First-principles data

HSE gives KGdPdO$_{3}$ in C2/m a calculated direct band gap of 3.03 eV.

r²SCAN predicts that the (112) surface of Ba8Sr8Ti15SnO48 in I4mm has a specific surface energy of 1.42 J m-2.

a fit to the RPA's screening (on r²SCAN's bands) predicts that β-NaFeO2-type CdGeN$_{2}$ has an inverse range of the dielectric screening of 1.39 Å⁻¹.

Measurements on CdUO4 (Cmmm) find a volume of 14.09 Å³/atom (diffraction). r²SCAN predicts that beta-CdUO$_{4}$ has a mean atomic volume of 14.2 Å³/atom.

r²SCAN+rVV10 predicts that Bi$_{2}$WO$_{6}$ in Aea2 has an electron effective mass of 1.48 m₀.

r²SCAN0 predicts that Ba$_{11}$Sr$_{4}$MgO$_{16}$ in I4/mmm has a calculated E$_{g}$ of 4.53 eV.

G0W0 with spin-orbit coupling predicts that TlAg$_{3}$Cu$_{4}$Al$_{8}$Te$_{16}$ in I-4 has a calculated E$_{g}$ of 0.95 eV.

r²SCAN predicts that MgGe(BO$_{3}$)$_{2}$ in R-3 has a total magnetic moment per atom of 0.00 μB per atom.

r²SCAN gives Sc$_{2}$ZrAg$_{2}$Cd in P4/mmm (remark: the magnetic order is undecided) a total magnetic moment per atom of 0.00 μB per atom.

r²SCAN+rVV10 predicts that the (102) facet of Sc$_{5}$TlGa$_{2}$ in I4/mcm has a specific surface energy of 1.48 J m-2.

the study of a defect (r²SCAN, against HSE06's band edges, with one trapped carrier's self-interaction removed) gives indium on the titanium site in BaSr$_{3}$Ti$_{4}$O$_{12}$ in I4mm a ΔE$_{f}$ of the defect at midgap under optimal growth conditions for its formation of 0.39 eV.

HSE gives pyrite-type CdS$_{2}$ in Pa-3 a calculated E$_{g}$ of 2.22 eV.